First-principles data

Al5PAs4 (I-4), -1.5% (001) biaxial strain; DFT (PBE) (remark: without LO-TO splitting); highest-frequency Γ mode without LO–TO splitting 407 cm⁻¹
Al2SeS (Pmn21); DFT (PBE) (remark: without LO-TO splitting); highest-frequency Γ mode without LO–TO splitting 458 cm⁻¹
HfTiC2 (Pmmn); SevenNet-l3i5 (machine-learned potential) (remark: without LO-TO splitting); highest-frequency Γ mode without LO–TO splitting 678 cm⁻¹
cubic cadmium(II) telluride (F-43m), under uniaxial strain of +3.6% in the [001] direction; PET-OMat-S+D3(BJ) (machine-learned potential) (remark: without LO-TO splitting); highest-frequency Γ mode without LO–TO splitting 142 cm⁻¹ [expt.: unstrained CdTe (F-43m): highest zone-centre phonon 141 cm⁻¹ (Raman scattering)]
SnHgSe2 (R-3m); MACE-MPA-0 (machine-learned potential) (remark: without LO-TO splitting); highest-frequency Γ mode without LO–TO splitting 124 cm⁻¹
Ta2ZnSi (Pmmm), on the lattice of Ta2ZnGe; DFT (PBE) (remark: without LO-TO splitting); highest-frequency Γ mode without LO–TO splitting 287 cm⁻¹
MoWO6 (P4/mmm), +0.5% biaxial strain in the (001) plane; PET-OMat-S (machine-learned potential) (remark: without LO-TO splitting); highest-frequency Γ mode without LO–TO splitting 922 cm⁻¹
ZrSSe (C2/m), in the SnSSe lattice; PET-MAD-S 1.6+D3(BJ) (machine-learned potential) (remark: without LO-TO splitting); highest-frequency Γ mode without LO–TO splitting 307 cm⁻¹
HfTi2VO8 (Pmmm); MACE-MPA-0 (machine-learned potential) (remark: without LO-TO splitting); highest-frequency Γ mode without LO–TO splitting 783 cm⁻¹
rhombohedral potassium hexafluoroarsenate(V), under uniaxial strain of +1.5% in the [11-20] direction; DFT (PBE) (remark: without LO-TO splitting); highest-frequency Γ mode without LO–TO splitting 641 cm⁻¹ [expt.: unstrained KAsF6 (R-3): highest zone-centre phonon 703 cm⁻¹ (powder, infrared absorption)]
KHg4As3 (P4/mmm); PET-OMat-S (machine-learned potential) (remark: doubtful: it relaxed to a cell whose proportions differ from the given one's by over 8%; without LO-TO splitting); highest-frequency Γ mode without LO–TO splitting 173 cm⁻¹
GeBi2Te4 (R-3m), under 4 GPa; rVV10 (remark: without LO-TO splitting); highest-frequency Γ mode without LO–TO splitting 152 cm⁻¹ [expt.: GeBi2Te4 (R-3m) at ambient pressure: highest zone-centre phonon 159.8 cm⁻¹ (single crystal, 4 K, Raman scattering)]